{"formula": "Sc6Ni7Al16", "sg": "Fm-3m", "xc": "PBE", "average volume per atom [Å³ per atom]": 15.3}
{"formula": "ZrHfCo₄Si₄", "sg": "C2/m, no. 12", "case": "-1% biaxial strain in the (010) plane", "xc": "PBEsol", "electronic DOS in a window of about ±0.2 eV centered on the Fermi energy [states/eV per atom]": 0.521, "E_strained − E_unstrained [meV atom⁻¹]": 3.117, "mean in-plane stress σ∥ (positive = tensile) [GPa]": -3.827}
{"formula": "TiZr2O6", "sg": "P-3m1", "xc": "PBE", "ρ_calc [g/cc]": 5.676, "average distance from each atom to its closest neighbor [Å]": 2.129, "lattice parameter a [Å]": 3.579, "unit-cell edge length c [Å]": 8.604, "average distance from the Ti site to its 8 nearest neighbors [Å]": 2.125}
{"formula": "Ni₃Au₃Fe₂", "sg": "Pmmm, no. 47", "xc": "PBEsol", "formation energy per atom [eV atom⁻¹]": 0.12}
{"formula": "W₂HfN₃", "sg": "I4/mmm, no. 139", "xc": "MACE-MPA-0 (machine-learned potential)", "remark": "without LO-TO splitting", "maximum zone-center phonon frequency (no LO-TO splitting) [cm^-1]": 543}
{"formula": "ReTe₂", "sg": "Pa-3, no. 205", "xc": "LDA", "remark": "doubtful: it includes the strain energy of another functional's geometry", "total energy per atom referenced to the 2H (trigonal prismatic) polymorph [meV atom⁻¹]": 2.31}
{"formula": "NbTaAl₂O₈", "sg": "Immm, no. 71", "xc": "PBEsol", "electron band mass [m_0]": 0.85}
{"formula": "B13N2", "sg": "R-3m", "case": "at 8 GPa", "xc": "PET-OMAD-S (machine-learned potential)", "average volume per atom [Å³ per atom]": 6.9, "expt.": "B13N2 (R-3m) at ambient pressure: volume = 7.00 Å³/atom (297 K, diffraction)"}
{"formula": "GaAl2PN4", "sg": "Pmm2", "xc": "PBE+D3(BJ)", "electronic DOS in a window of about ±0.2 eV centered on the Fermi energy [states/eV per atom]": 0.149}
{"formula": "gamma-Si₃N₄", "xc": "vdW-DF-cx", "computed bandgap energy [eV]": 3.25, "expt.": "band gap = 4.8 eV (c (cubic))"}
{"formula": "Cd₂BeS₂Se", "sg": "P3m1, no. 156", "xc": "GLLB-SC", "hole effective mass (harmonic mean over directions) [m_0]": 0.414}
{"formula": "monoclinic WZnO₄", "case": "+1% biaxial strain in the (001) plane", "xc": "PBE", "E_strained − E_unstrained [meV atom⁻¹]": 1.058, "mean in-plane stress σ∥ (positive = tensile) [GPa]": 1.635}